- ordered Mg0.4Zn0.6Se0.2S0.8 (space group I-4m2, #119), temperature: 300: DFT-HSE06 lattice thermal conductivity along the most conductive direction at 300 K from the Boltzmann transport equation with HSE06 15.91 W/mK, direction-averaged LTC in the isotopically pure limit at 300 K (phonon BTE at the HSE06 level) 14.27 W/mK, HSE06-BTE ratio of four-phonon to total scattering for heat-conducting modes at T = 300 K 11.1 %, thermal-conductivity-weighted median phonon mean free path at 300 K from HSE06 BTE calculations 115.1 nm, κ_ph(300 K) along a from HSE06 Boltzmann transport calculations 15.91 W/mK, BTE-calculated LTC along the b axis at 300 K using HSE06 15.91 W/mK
- CsCu3O2 (space group P-3m1, #164): HSE06 with independent particles Abbe number ν_d calculated with HSE06 bands 9.6, electronic dielectric constant ε_∞ (HSE06, IPA) 3.82, absorption coefficient α at λ = 193 nm from the HSE06 band structure 66.10 per μm
- Mg2GeS4 (space group I-4, #82): DFT-r2SCAN average volume per atom 22.9 Å³ per atom
- TiCu5 (space group F-43m), (100) surface: DFT-r2SCAN surface energy 1.74 J/m2
- TiTaMo (space group C2/m, #12): DFT-r2SCAN modulus of rigidity (G) 73 GPa, E 195 GPa
- Sr3Se2S (space group Cc): r²SCAN+rVV10 average volume per atom 39.4 Å³ per atom
- C15 HoPt2: DFT-r2SCAN (remark: 4f moments left out) magnetic moment per atom 0.00 μB/atom; vs measured: saturation moment per atom 2.96 μB
- NiSnF4 (space group P-1), start: r²SCAN: G0W0@r²SCAN G₀W₀(r²SCAN) bandgap 5.87 eV, minimum spin-conserving direct band gap (r2SCAN+G0W0) 5.87 eV, spin splitting of the conduction band edge (r2SCAN+G0W0) 0.00 eV, energy separation between the spin-up and spin-down valence band maxima in single-shot GW starting from r2SCAN 0.00 eV
- CuBe2GaSe4 (space group I-42m, #121): derived from AMSET without the carriers' screening of phonons (r²SCAN's bands fitted to HSE06's, with spin-orbit coupling), and from the phonons' Boltzmann equation (r²SCAN) ZT_max (p-type, T = 600 K, κ_ph scaled from 300 K) 0.101
- La2Hg3 (space group Cmcm): DFT-r2SCAN maximum magnetic moment on an individual atom 0.20 Bohr magnetons, μ_0M 0.05 T, unsigned degree of spin polarisation at E_F 21 %, E(lowest non-FM order) − E(FM) 5 meV per magnetic atom
- YMg2Pd5 (space group I4/mmm, #139): DFT-r2SCAN bulk modulus B 120 GPa
- ScMo2 (space group Fd-3m, #227): isotropic Eliashberg theory in r²SCAN superconducting critical temperature T_c from the isotropic Eliashberg equations 2.7 K
- 1T-GeS2: r²SCAN+rVV10 bulk modulus B 42 GPa; vs measured: GeS2 (amorphous): bulk modulus 13.5 GPa
- Mn2Fe3Ga3 (space group Pmmm, #47): r²SCAN+DMFT at 600 K with a fixed double counting DMFT-calculated visible light transmission (VLT) through a 10 nm metal layer 24 %, paramagnetic gap from the DMFT optics calculation 0.0 eV, DMFT optical spectral weight below 0.5 eV relative to band theory 52 %, α(5000 nm) from DMFT 24.9 per μm, reflectivity at 5000 nm (DMFT) 82 %, flat-surface solar absorptivity calculated by DMFT 41.8 %
- CdBe4Te5 (space group I-4, #82), temperature: 300: Boltzmann equation in r²SCAN+rVV10 direction-averaged lattice thermal conductivity κ_L at 300 K from dispersion-corrected r2SCAN 11.8 W/mK, r2SCAN BTE phonon thermal conductivity κ_ph in the direction of poorest heat conduction at 300 K 11.40 W/mK, κ_L anisotropy (max/min) at 300 K from the r²SCAN phonon BTE 1.05, average phonon linewidth-to-frequency ratio at 300 K from the Boltzmann transport equation with r2SCAN 0.57 %, off-diagonal fraction κ_OD/κ_L at 300 K (BTE, r2SCAN) 0.70 %
- Sn2SiSe6 (space group C2/c, #15): Boltzmann equation in r²SCAN+rVV10 off-diagonal fraction κ_OD/κ_L at 300 K (BTE, r2SCAN) 29.04 %, κ_L anisotropy (max/min) at 300 K from the r²SCAN phonon BTE 1.78, r2SCAN BTE phonon thermal conductivity κ_ph in the direction of poorest heat conduction at 300 K 0.37 W/mK, average phonon linewidth-to-frequency ratio at 300 K from the Boltzmann transport equation with r2SCAN 4.06 %, average lattice thermal conductivity at 300 K from the Boltzmann transport equation with r2SCAN 0.47 W/mK
- Nb2Cr2C3 (space group R-3m, #166), no spin: DFT-r2SCAN theoretical band-gap energy 0.00 eV
- KSrNb2O6F (space group Ima2, #46): DFT-r2SCAN magnetic moment per atom 0.00 μB/atom
- Cu2BeGeTe4 (space group I-4, #82): HSE06+D3 enthalpy of formation -0.21 eV per atom
- Ca2MgPd2 (space group Immm, #71), (112)-oriented surface: DFT-r2SCAN work function 3.22 eV
- Zn3BeSe4 (space group P-43m): DFT-HSE06 average volume per atom 21.5 Å³ per atom
- Ba2SrCoV2F14 (space group C2/c, #15): Boltzmann equation in r²SCAN+U coherence fraction κ_C/κ_L at 300 K (r2SCAN+U, BTE) 48.81 %, mode-averaged phonon linewidth normalized by frequency at 300 K in r2SCAN with a Hubbard U correction 5.4 %
- As2Se2S (space group C2/m, #12): strained cells' stresses (r²SCAN+rVV10) longitudinal modulus C_L as entered in AMSET 52 GPa
- Li2PdH2 (space group I4/mmm): r²SCAN+rVV10 density 4.21 g cm⁻³, energy relative to competing phases -20 meV atom⁻¹, cohesive energy per atom 2.92 eV per atom, Fermi-level density of states 0.07 per eV per atom
- Sn5SbTe4 (space group I4/mmm, #139): optB86b-vdW average volume per atom 31.4 Å³ per atom
- ordered Cd0.5Zn0.5SnSb2 (space group I-4, #82): r²SCAN+rVV10 (remark: without scattering by electrons) BTE-calculated LTC along the a axis at 300 K using r2SCAN 7.42 W/mK, lattice thermal conductivity along the b axis at 300 K (BTE, r2SCAN) 7.42 W/mK, lattice thermal conductivity along the c axis at 300 K (BTE, r2SCAN) 6.98 W/mK, mean κ_lat at 300 K with no phonon–isotope scattering (r2SCAN phonon BTE) 7.36 W/mK, κ_L along the highest-κ direction at 300 K (r2SCAN, BTE) 7.42 W/mK
- SnGeS3 (space group P21/c): r²SCAN+rVV10 theoretical lowest direct bandgap 1.84 eV; vs measured: band gap 2.23 eV
- La2SiO5 (space group P2_1/c, #14): r²SCAN0 high-frequency dielectric constant 3.32, lowest zone-center optical phonon frequency 86 1/cm, top of the phonon spectrum at Γ with the LO–TO correction applied 1058 1/cm
- TlSbO3 (space group R-3, #148): optB86b-vdW enthalpy of formation -1.33 eV per atom
- MgRuSn4 (space group I4/mcm, #140): r²SCAN, with independent particles Im(ñ) of the film at 193 nm 2.54, film refractive index at 193 nm 0.81, layer thickness d (OD = 3, λ = 193 nm) 45 nm
- Pd3Bi2S2 (space group C2/m, #12): r²SCAN+rVV10 average volume per atom 20.9 Å³ per atom
- MgAl2GeN4 (space group Pmn21): DD-r²SCANH with spin-orbit coupling theoretical band-gap energy 5.76 eV